{"compound": "libethenite Cu₂(PO₄)(OH)", "method": "r2SCAN meta-GGA", "cell volume per atom [Å^3/atom]": 11.1, "measured": "volume = 11.04 Å³/atom (diffraction)"}
{"compound": "Cs2CoO3", "space_group": "Cmcm", "system": "pH: 14", "method": "a Pourbaix diagram (r²SCAN+U, with tabulated energies of ions and oxides)", "ΔG_pbx (pH 14, 1.6 V) [eV atom⁻¹]": 0.41, "fraction of non-O, non-H atoms dissolved or released as gas at pH 14 and 1.6 V [%]": 67, "volume of oxygen-bearing solid decomposition products relative to the original volume at 1.6 V and pH 14": 0.2}